Re2Al [I4/mmm]
functional: r2SCAN+rVV10
net magnetization: 0.00 μ_B/atom

elpasolite-type (NH4)2NaGaF6
functional: r2SCAN
volume per atom: 8.4 Å³ per atom

ThO2 [Fm-3m], temperature: 300
functional: PET-OMat, anharmonic (SCPH), on a structure that the potential relaxed and DFT didn't
lowest static phonon frequency in the supercell at 300 K (SCPH, machine-learned potential): 69 cm^-1
lowest static phonon frequency among unit-cell-doubling modes at 300 K from SCPH using a machine-learning interatomic potential: 90 cm^-1
static ω(Γ) of the lowest optical mode, if IR-active, at T = 300 K (SCPH, MLIP): 256 cm^-1
anharmonicity metric σ_A (MLFF-based SCPH, T = 300 K): 0.20
F_vib(300 K, SCPH, MLIP): 21.6 meV/atom
SCPH stabilisation temperature with a machine-learned force field: 0.0 K

RbCaBi [P4/nmm]
functional: r2SCAN
ε_∞: 6.07

NaYPt2As2 [P6_3/mmc]
functional: a learned potential, harmonic, on a structure that the potential relaxed and DFT didn't
minimum optical mode frequency at Γ from a machine-learning force field (MLFF, imaginary modes negative): 24 cm^-1
MLIP highest zone-center phonon frequency without the non-analytical correction: 237 cm^-1
lowest phonon frequency at cell-doubling wavevectors from a machine-learning potential (negative if imaginary): 16 cm^-1
MLIP minimum phonon frequency ω_min (negative if imaginary, otherwise 0): 0 cm^-1
maximum phonon frequency (machine-learning potential): 257 cm^-1
average phonon frequency from a machine-learning interatomic potential: 131 cm^-1

Pd4ZnAl3 [R-3m], wavelength: 633, thickness: 10
functional: PBEsol, from the optical spectrum
plasma frequency of the conduction electrons: 7.76 eV

LiGaCl4 [I-4]
functional: r2SCAN+rVV10
volume per atom: 24.9 Å³ per atom

TeF5 [P1]
functional: r2SCAN+D4
net magnetization: 0.00 μ_B/atom

Cu2ZnHfTe4 [P-42m]
functional: PBE
remark: without LO-TO splitting
highest Γ-point phonon frequency: 205 cm^-1

Na2HgSnTe4 [I-42m]
functional: r2SCAN+rVV10
net magnetization: 0.00 μ_B/atom

NbO-type WN
functional: r2SCAN
room-temperature resistivity: 19.2 μΩ·cm

Rb2LiAlF6 [Fm-3m]
functional: PBEsol
mass density: 4.03 g/cm³

Cu6P2S [Immm]
functional: PBEsol, quasi-harmonic to first order
direction-averaged linear CTE at 300 K from PBEsol: 19.3 ppm/K
GGA-PBEsol mean Grüneisen coefficient at 300 K: 2.43
α_V B_T (300 K, PBEsol): 7.04 MPa/K

LiCaSb [Pnma]
functional: r2SCAN
net magnetization: 0.00 μ_B/atom

LiZn2BO4 [Pmc21]
functional: r2SCAN, averaged at 300 K
direction-averaged hole mass: 2.85 m_0

PtTe [R-3m]
functional: PBEsol
resistivity of a square wire of width 8 nm at 300 K: 31.2 μΩ·cm

PtZnGe [Pnma], wavelength: 633, thickness: 10
functional: PBEsol, for the best-conducting or the mean polarisation
remark: above a zero of ε1 at 2.81 eV that is too damped to count
first plasmon energy E_p (best-conducting or mean polarisation): 15.70 eV

Sn3OS2 [Cmcm]
functional: r2SCAN+rVV10
volume per atom: 22.8 Å³ per atom

SbSBr [Pnma]
functional: HSE06+D3
calculated bandgap energy: 2.33 eV
experimental value: band gap = 2.22 eV (SbSI type)

PmTaO4 [P2/c]
functional: r2SCAN
remark: 4f moments left out
net magnetization: 0.00 μ_B/atom

Ti2WAl [Fm-3m], wavelength: 633, thickness: 10
functional: r2SCAN
lowest principal plasma energy: 3.58 eV
optical reflectivity at a wavelength of 633 nm: 57 %
−ε′/ε″ (633 nm): 0.00
CIE L*: 79
a* (+ red, − green): 2
colour coordinate b*: 2

Nb3Re [P4/mmm]
functional: PBEsol
volume per atom: 16.6 Å³ per atom

cubic RbBH4 [F-43m]
functional: r2SCAN+rVV10
volume per atom: 13.5 Å³ per atom

Na4Hf3F15 [R-3]
functional: r2SCAN
ΔH_f: -3.61 eV per atom

wurtzite GaP [P63mc]
functional: r2SCAN
minimum direct band gap in r2SCAN (starting point of the model): 1.73 eV
experimental value: GaP (P63mc): band gap = 2.19 eV (nanostructure, film, 10 K, photoluminescence excitation)

RbInSi2S6 [P1]
functional: r2SCAN+rVV10
ΔH_f: -0.98 eV per atom

PbBiHg2F7 [Cmcm]
functional: HSE06
ΔH_f: -1.95 eV per atom

SrPd2Al2 [I4/mmm]
functional: PBEsol
ω_log: 9.3 meV
clean-limit London penetration depth: 42 nm
coherence length ξ of the defect-free superconductor: 1196 nm
λ⟨ω²⟩: 133 meV²

HfZrN2 [R-3m], wavelength: 633, thickness: 10
functional: PBEsol
lowest principal plasma energy: 7.67 eV
median-to-maximum ratio of the plasma frequencies along the three principal axes: 1
width of the transparency window above the lowest plasmon: 0.00 eV
optical reflectivity at a wavelength of 633 nm: 94 %
−ε′/ε″ (633 nm): 7.58
CIE L*: 96

chalcopyrite CdGeAs2
functional: r2SCAN
calculated bandgap energy: 0.07 eV
experimental value: band gap = 0.53 eV (0 K)

GaTeCl [Pca21]
functional: an independent-particle absorption spectrum (r2SCAN+D4, shifted to HSE06's gap)
remark: by direct transitions alone, 0.14 eV above the indirect gap
optical absorption edge taken at α = 1 μm⁻¹: 3.49 eV

Th2SnON [I-4m2]
functional: LDA
net magnetization: 0.00 μ_B/atom